CsK3AuCl3 in Pm-3m by DFT-PBEsol → atomic volume 35 Å3/atom
ordered In0.5Al0.5As0.25Sb0.75 in No. 115 by DFT-r2SCAN → density 4.915 g cm⁻³, average distance from each atom to its closest neighbor 2.674 Å, lattice constant a 4.419 Å, c-axis lattice parameter 12.52 Å, mean distance d_avg of the 4 nearest atoms from the As site 2.669 Å
Si4C3Ge in P-43m, +3% biaxial strain in the (001) plane by DFT-r2SCAN → elastic strain energy 21.88 meV per atom, average in-plane stress (σ_xx + σ_yy)/2 (tensile > 0) 8.934 GPa
ZnCdI4 in P2221 by PET-MAD-S 1.6 (machine-learned potential) → formation energy per atom -0.9 eV/atom
Hf2Te6Ti in No. 164 by BEEF-vdW → formation energy per atom -0.7 eV/atom
C3Ge5 in No. 8, +2% biaxial strain in the (001) plane, other dimensions held by DFT-PBEsol → density of states N(E) averaged over approximately E_F ± 0.2 eV 0.124 states/eV per atom
LiNaO in No. 65 by DFT-r2SCAN → highest Γ-point phonon frequency of the simulation cell 635.2 1/cm
HfZrO4 in I41/a by DFT-r2SCAN → lowest optical phonon frequency at Γ (imaginary shown as negative) 74.38 1/cm, mean phonon thermal conductivity κ_ph at a temperature of 300 K 3.595 W m-1 K-1, basal-plane (⊥ c) lattice thermal conductivity at T = 300 K 3.863 W m-1 K-1, mean κ_lat of the monoisotopic crystal at T = 300 K 3.600 W m-1 K-1
AsTeY2 in No. 166 by SCAN → calculated E_g 0.0 eV
In2S3 in No. 12, +3% biaxial strain in the (001) plane by DFT-PBEsol (remark: without LO-TO splitting) → maximum zone-center phonon frequency (no LO-TO splitting) 295 1/cm; vs expt.: unstrained In2S3 (beta, I41/amd): highest zone-centre phonon = 368 cm⁻¹ (300 K, Raman)
TiNiAs in P63/mmc by PET-OMat-S (machine-learned potential) (remark: without LO-TO splitting) → maximum zone-center phonon frequency (no LO-TO splitting) 274 1/cm
GaPSSe3 in P1 by DFT-PBEsol → atomic volume 25 Å3/atom
SnO in Pmn21, +3.6% shear strain between [100] and [001] by r²SCAN+rVV10 → elastic strain energy 2.217 meV per atom, tangential stress 1.038 GPa
SrPd2Si2 in I4/mmm by PBEsol+DMFT → calculated E_g 0.0 eV
hexagonal Si2Y by DFT-PBEsol → lattice constant a 4.071 Å, c-axis lattice parameter 3.890 Å, density 4.315 g cm⁻³, average distance from each atom to its closest neighbor 2.584 Å; vs expt.: a = 3.85, c = 4.14 Å (diffraction), density = 4.265 g/cm³ (hexagonal, X-ray)
hexagonal GaP by rMS-RPBEl → calculated smallest valence-to-conduction band gap at the same k-point 1.636 eV; vs expt.: GaP (P63mc): band gap = 2.19 eV (nanostructure, film, 10 K, photoluminescence excitation)
GaInS2Te in No. 36 by HSE06+D3(BJ) → formation energy per atom -0.7 eV/atom
AuInPd in No. 216 by rSCAN (remark: doubtful: the cell and its end members may not have kept one structure) → enthalpy of mixing ΔH_mix from the Fm-3m end members AuIn2 and AuPd2 -229.4 meV per atom
D022 Al3V, +0.8% uniaxial strain along [100] by DFT (LDA) → atomic volume 14 Å3/atom
AsB2N in No. 115, at 2 GPa by DFT-r2SCAN → lattice constant a 2.978 Å, c-axis lattice parameter 4.263 Å, density 4.856 g cm⁻³, average distance from each atom to its closest neighbor 1.776 Å, minimum first-shell coordination distance d_min of B 1.712 Å, distance from B to its farthest first-shell neighbor 1.712 Å
AlCuPt2 in No. 123 by r²SCAN+rVV10 → density of states N(E) averaged over approximately E_F ± 0.2 eV 0.180 states/eV per atom, Fermi velocity averaged over the Fermi surface 6.465 10⁵ m/s
InB3N4 in P-4m2 by DFT-HSE06 → Θ_D (elastic) 1010 K
Ba2PdSr3 in No. 71, -2.4% biaxial strain in the (001) plane by DFT-r2SCAN → lowest optical phonon frequency at Γ (imaginary shown as negative) 29.95 1/cm
V2TaC2 in C2/c by OFR2 → formation energy per atom -0.6 eV/atom